Calculated properties

Q: What does DFT (PBEsol) give for intermetallic Cr₂RhCu (P4/mmm)?
A: The electronic density of states near the Fermi level (within about 0.4 eV) is 1.104 states/eV per atom and the largest atomic spin magnetic moment is 1.403 Bohr magnetons.

Task: estimate the HSE06 hybrid DFT result for MgBi₂O₆ (magnesium bismuth oxide) (Cmmm).
Answer: calculated band gap 0.28 eV
Experiment gives MgBi2O6 (P42/mnm) a band gap of 1.8 eV (powder, optical band gap).

Task: estimate the DFT (PBEsol) result for intermetallic Mn₁₄RuCo (P4/mmm).
Answer: mass density 9.155 g/cm³, nearest-neighbor distance averaged over all atoms 2.427 angstrom, lattice parameter a 4.919 angstrom, unit cell dimension c 6.965 angstrom and mean distance d_avg of the 12 nearest atoms from the Ru site 2.494 angstrom

Q: What does r2SCAN meta-GGA give for intermetallic TiWAl₁₀ (P312) ((0001) biaxial strain, ε∥ = +1.5%, ε⊥ = 0) (remark: doubtful)?
A: The largest atomic spin magnetic moment is 0.777 Bohr magnetons, the E_strained − E_unstrained is 6.119 meV atom⁻¹ and the average in-plane normal stress (+ tensile, − compressive) is 4.041 GPa.

Task: estimate the MACE-MPA-0 (machine-learned potential) result for intermetallic Co₆Ag (C2/m) (remark: without LO-TO splitting).
Answer: top zone-centre optical mode 222 cm⁻¹

Task: estimate the DFT (PBEsol) result for intermetallic Pd₇Cu (I4/mmm) (cell parameters taken from Ag₇Cu).
Answer: bulk modulus B0 95 GPa

Q: What does rev-vdW-DF2 give for Hg₂SO₄ (P2/c) ((001) biaxial strain, ε∥ = +2.4%, ε⊥ = 0)?
A: The E_strained − E_unstrained is 5.160 meV atom⁻¹ and the average in-plane normal stress (+ tensile, − compressive) is 2.325 GPa.

Q: What does HSE06 hybrid DFT give for kesterite ZnCu₂GeS₄ (I4̄)?
A: The effective mass of electrons is 0.21 m_0.

Q: What does DFT (PBEsol) give for intermetallic Ru₄CoAu₄ (I4/mmm) ((100) biaxial strain, ε∥ = -3.6%, ε⊥ = 0)?
A: The electronic density of states near the Fermi level (within about 0.2 eV) is 1.140 states/eV per atom, the spin polarisation in the vicinity of the Fermi level is -26.50 %, the largest atomic spin magnetic moment is 1.784 Bohr magnetons, the E_strained − E_unstrained is 70.77 meV atom⁻¹ and the average in-plane normal stress (+ tensile, − compressive) is -23.65 GPa.

Q: What does r2SCAN meta-GGA give for intermetallic WRhPd₆ (P4/mmm)?
A: The C33 is 314.1 GPa, the C44 is 119.2 GPa, the frequency of the highest optical mode at Γ in the computed cell is 237.4 cm⁻¹, the isotropic Poisson ratio (VRH) is 0.321, the polycrystalline longitudinal sound velocity is 5.126 km s⁻¹ and the vt (polycrystal) is 2.631 km s⁻¹.

Task: estimate the optB86b-vdW result for intermetallic TiFeNi₂ (I4/mmm).
Answer: net magnetization 0.55 μ_B/atom

Q: What does GAM give for intermetallic MoIrCo₅Al (Amm2) (-0.5% (100) biaxial strain)?
A: The volume is 11.8 Å3/atom.

Task: estimate the r2SCAN meta-GGA result for AuSi4Sb2 (C2/m).
Answer: formation energy per atom 0.30 eV/atom

Q: What does DFT (PBEsol) give for Ni3Ga (I4/mmm)?
A: The electronic density of states near the Fermi level (within about 0.2 eV) is 1.311 states/eV per atom and the Fermi velocity averaged over the Fermi surface is 1.807 10⁵ m/s.

Q: What does r²SCAN+rVV10 give for C₄Cl₃CoO₄Sn (R3)?
A: The effective mass of electrons is 2.64 m_0.

Q: What does DFT (PBEsol) give for intermetallic Ag₅Li₃ (P4/mmm) ((110) biaxial strain, ε∥ = +1%, ε⊥ = 0)?
A: The calculated band gap is 0.00 eV.